When Co2Pd3 (P4132) is calculated with r²SCAN, the density ρ is 10.73 g/cm^3, the decomposition energy (negative if stable) is 28 meV/atom, the crystal binding energy relative to isolated atoms is 4.35 eV atom⁻¹ and the density of states at the Fermi level is 0.88 per eV per atom.
We ran the learned potential PET-MAD, at its own relaxed structure and not DFT's on luberoite (Pt5Se4) and found that its V_0 (MLIP-relaxed structure) is 18.85 A^3/atom, its ML-potential energy of formation for structures optimised with the same potential is -0.373 eV atom⁻¹ and its machine-learned force field energy above the hull of competing phases at MLFF-optimised geometries is -43 meV/atom. Measurements on it find a volume of 18.35 Å³/atom (diffraction) and a formation enthalpy of -265.4 kJ/mol (298 K).
We ran r²SCAN on Zr2Mn3Au (#194) and found that its total magnetic moment per atom is 1.29 μB per atom.
When In (#166) (spin-restricted) is calculated with r²SCAN, the density ρ is 7.16 g/cm^3, the crystal binding energy relative to isolated atoms is 2.41 eV atom⁻¹ and the density of states at the Fermi level is 0.444 per eV per atom. In experiments on In (distorted ccp, I4/mmm), the density is 7.31 g/cm³. In experiments on In (tetragonal, I4/mmm), the cohesive energy is 2.52 eV per atom.
When Mg4In2O7 (P-1) is calculated with r²SCAN, the calculated direct gap E_g^dir is 2.73 eV.
We ran r²SCAN on chalcopyrite-type CuPN2 and found that its bulk elastic modulus is 222 GPa.
We ran r2SCAN+rVV10 on Zn2ZrS4 (#156) and found that its density ρ is 3.99 g/cm^3, its crystal binding energy relative to isolated atoms is 4.34 eV atom⁻¹ and its density of states at the Fermi level is 0.203 per eV per atom.
When MnGeS3 (#21) is calculated with r2SCAN+rVV10, the maximum local moment m_max is 4.09 μB, the saturation magnetisation μ_0M_s is 0.00 T and the energy advantage of parallel spin alignment over the best alternative arrangement is -121 meV per magnetic atom.